DFT results

According to r²SCAN, Rb2TlCdGaSe4 [P212121] (temperature: 300) has a lattice thermal conductivity in its best direction at 300 K by the Boltzmann equation in r2SCAN of 0.32 W/(m K), a mean lattice thermal conductivity with one isotope of each element at 300 K by the Boltzmann equation in r2SCAN of 0.24 W/(m K), a share of the heat-carrying phonons' scattering that is by four-phonon collisions at 300 K by the Boltzmann equation in r2SCAN of 19.4 %, a free path beyond which half of the heat is carried at 300 K by the Boltzmann equation in r2SCAN of 2.8 nm, a lattice thermal conductivity along a at 300 K by the Boltzmann equation in r2SCAN of 0.20 W/(m K) and a lattice thermal conductivity along b at 300 K by the Boltzmann equation in r2SCAN of 0.32 W/(m K).

At the r²SCAN+rVV10 level, zinc-blende MgSe [F-43m] (temperature: 300) shows a lattice thermal conductivity in its best direction at 300 K by the Boltzmann equation in r2SCAN of 25.41 W/(m K), a mean lattice thermal conductivity with one isotope of each element at 300 K by the Boltzmann equation in r2SCAN of 27.95 W/(m K), a share of the heat-carrying phonons' scattering that is by four-phonon collisions at 300 K by the Boltzmann equation in r2SCAN of 16.3 %, a free path beyond which half of the heat is carried at 300 K by the Boltzmann equation in r2SCAN of 83.5 nm, a lattice thermal conductivity along a at 300 K by the Boltzmann equation in r2SCAN of 25.41 W/(m K) and a lattice thermal conductivity along b at 300 K by the Boltzmann equation in r2SCAN of 25.41 W/(m K).

According to r²SCAN, β-Si3N4 [P63/m] (temperature: 300, grain: 20) has a lattice thermal conductivity in its best direction at 300 K by the Boltzmann equation in r2SCAN of 318.11 W/(m K), a mean lattice thermal conductivity with one isotope of each element at 300 K by the Boltzmann equation in r2SCAN of 204.54 W/(m K), a share of the heat-carrying phonons' scattering that is by four-phonon collisions at 300 K by the Boltzmann equation in r2SCAN of 1.8 %, a free path beyond which half of the heat is carried at 300 K by the Boltzmann equation in r2SCAN of 235.7 nm, a lattice thermal conductivity along a at 300 K by the Boltzmann equation in r2SCAN of 132.45 W/(m K) and a lattice thermal conductivity along b at 300 K by the Boltzmann equation in r2SCAN of 132.45 W/(m K). In experiments on it, the thermal conductivity is 69 W/(m K) (in the basal plane, 300 K).

At the r²SCAN level, rutile HfO2 (temperature: 300) shows a lattice thermal conductivity in its best direction at 300 K by the Boltzmann equation in r2SCAN of 34.47 W/(m K), a mean lattice thermal conductivity with one isotope of each element at 300 K by the Boltzmann equation in r2SCAN of 26.55 W/(m K), a share of the heat-carrying phonons' scattering that is by four-phonon collisions at 300 K by the Boltzmann equation in r2SCAN of 5.3 %, a free path beyond which half of the heat is carried at 300 K by the Boltzmann equation in r2SCAN of 54.6 nm, a lattice thermal conductivity along a at 300 K by the Boltzmann equation in r2SCAN of 22.36 W/(m K) and a lattice thermal conductivity along b at 300 K by the Boltzmann equation in r2SCAN of 22.36 W/(m K). As measured, HfO2 (phase not stated) has a thermal conductivity of 1.14 W/(m K) (298 to 698 K).

According to r²SCAN, Be2SnP2Se [I-4m2] (temperature: 300, grain: 20) has a lattice thermal conductivity in its best direction at 300 K by the Boltzmann equation in r2SCAN of 44.64 W/(m K), a mean lattice thermal conductivity with one isotope of each element at 300 K by the Boltzmann equation in r2SCAN of 41.56 W/(m K), a share of the heat-carrying phonons' scattering that is by four-phonon collisions at 300 K by the Boltzmann equation in r2SCAN of 5.2 %, a free path beyond which half of the heat is carried at 300 K by the Boltzmann equation in r2SCAN of 153.6 nm, a lattice thermal conductivity along a at 300 K by the Boltzmann equation in r2SCAN of 44.64 W/(m K) and a lattice thermal conductivity along b at 300 K by the Boltzmann equation in r2SCAN of 44.64 W/(m K).

At the r²SCAN level, CsRbPbSi [I41/a] (temperature: 300) shows a lattice thermal conductivity in its best direction at 300 K by the Boltzmann equation in r2SCAN of 0.25 W/(m K), a mean lattice thermal conductivity with one isotope of each element at 300 K by the Boltzmann equation in r2SCAN of 0.24 W/(m K), a share of the heat-carrying phonons' scattering that is by four-phonon collisions at 300 K by the Boltzmann equation in r2SCAN of 7.7 %, a free path beyond which half of the heat is carried at 300 K by the Boltzmann equation in r2SCAN of 19.1 nm, a lattice thermal conductivity along a at 300 K by the Boltzmann equation in r2SCAN of 0.25 W/(m K) and a lattice thermal conductivity along b at 300 K by the Boltzmann equation in r2SCAN of 0.25 W/(m K).

According to r²SCAN+rVV10, LiGaGe2Si5As2 [P31m] (temperature: 300) has a lattice thermal conductivity in its best direction at 300 K by the Boltzmann equation in r2SCAN of 16.17 W/(m K), a mean lattice thermal conductivity with one isotope of each element at 300 K by the Boltzmann equation in r2SCAN of 12.01 W/(m K), a share of the heat-carrying phonons' scattering that is by four-phonon collisions at 300 K by the Boltzmann equation in r2SCAN of 10.8 %, a free path beyond which half of the heat is carried at 300 K by the Boltzmann equation in r2SCAN of 93.3 nm, a lattice thermal conductivity along a at 300 K by the Boltzmann equation in r2SCAN of 16.17 W/(m K) and a lattice thermal conductivity along b at 300 K by the Boltzmann equation in r2SCAN of 16.17 W/(m K).

According to r²SCAN, RbWSbO6 [P4122] (temperature: 300) has a lattice thermal conductivity in its best direction at 300 K by the Boltzmann equation in r2SCAN of 2.18 W/(m K), a mean lattice thermal conductivity with one isotope of each element at 300 K by the Boltzmann equation in r2SCAN of 1.79 W/(m K), a share of the heat-carrying phonons' scattering that is by four-phonon collisions at 300 K by the Boltzmann equation in r2SCAN of 13.0 %, a free path beyond which half of the heat is carried at 300 K by the Boltzmann equation in r2SCAN of 3.8 nm, a lattice thermal conductivity along a at 300 K by the Boltzmann equation in r2SCAN of 1.58 W/(m K) and a lattice thermal conductivity along b at 300 K by the Boltzmann equation in r2SCAN of 1.58 W/(m K).